Calculations on trigonal Te in P3121 (-0.5% biaxial strain in the (0001) plane) with GGA-PBE (remark: without LO-TO splitting) yield a highest Γ-point phonon frequency of 129 cm^-1. Experimentally, unstrained Te (P3121) has a highest zone-centre phonon of 141.2 cm⁻¹ (powder, Raman).

With GFN1-xTB (tight binding), we obtain for indium gallium nitride (InGaN2) in P3m1, no. 156 (uniaxially strained by +2.4% along [0001], zero transverse strain) (remark: without LO-TO splitting) a highest Γ-point phonon frequency of 442 cm^-1.

Calculations on barium strontium zirconium oxide (Ba2SrZr3O9) in P-3m1, no. 164 with MACE-MPA-0 (machine-learned potential) (remark: without LO-TO splitting) yield a highest Γ-point phonon frequency of 762 cm^-1.

With DFT-LDA, we obtain for the Ga-Al-Bi compound GaAlBi2 in P-4m2, no. 115 (+2% axial strain in the [001] direction) (remark: without LO-TO splitting) a highest Γ-point phonon frequency of 297 cm^-1.

With GGA-PBEsol, we obtain for nickel silicide (NiSi2) in Fm-3m, no. 225 (-1.5% axial strain in the [001] direction) (remark: without LO-TO splitting) a highest Γ-point phonon frequency of 348 cm^-1.

With GGA-PBEsol, we obtain for CaTi2SnO6 in P4/mmm (remark: without LO-TO splitting) a highest Γ-point phonon frequency of 768 cm^-1.

Calculations on cubic K2SnBr6 in Fm-3m, no. 225 ((110)-plane biaxial strain: -1.5%) with GGA-PBE (remark: without LO-TO splitting) yield a highest Γ-point phonon frequency of 205 cm^-1.

With PET-OMat-S (machine-learned potential), we obtain for cobalt nickel silicide (Co2NiSi6) in I4/mmm, no. 139 (remark: without LO-TO splitting) a highest Γ-point phonon frequency of 386 cm^-1.

Calculations on manganese aluminum oxide (Mn2AlO4) in Imma, no. 74 with CHGNet 0.3.0 (machine-learned potential) (remark: without LO-TO splitting) yield a highest Γ-point phonon frequency of 542 cm^-1.

With GGA-PBE, we obtain for Ge3Si in P-6m2, no. 187 (-2% axial strain in the [0001] direction) (remark: without LO-TO splitting) a highest Γ-point phonon frequency of 453 cm^-1.

With GGA-PBE, we obtain for indium gallium aluminum oxide (InGaAl2O6) in R3, no. 146 (remark: without LO-TO splitting) a highest Γ-point phonon frequency of 658 cm^-1.

With PET-OMAD-S (machine-learned potential), we obtain for TaSi2CGe2 in Cm, no. 8 (remark: without LO-TO splitting) a highest Γ-point phonon frequency of 812 cm^-1.

With rigid-ion Morse (force field), we obtain for GeSi2O6 in C2, no. 5 (+1% axial strain in the [100] direction) (remark: without LO-TO splitting) a highest Γ-point phonon frequency of 1047 cm^-1.

Calculations on molybdenum tungsten nitride (MoW2N3) in I4/mmm, no. 139 with GGA-PBE (remark: without LO-TO splitting) yield a highest Γ-point phonon frequency of 621 cm^-1.

Calculations on zirconium selenide (ZrSe2) in P-3m1, no. 164 with r2SCAN+rVV10 (remark: without LO-TO splitting) yield a highest Γ-point phonon frequency of 252 cm^-1.

With DFT-LDA, we obtain for half-Heusler YPtSb (remark: without LO-TO splitting) a highest Γ-point phonon frequency of 191 cm^-1.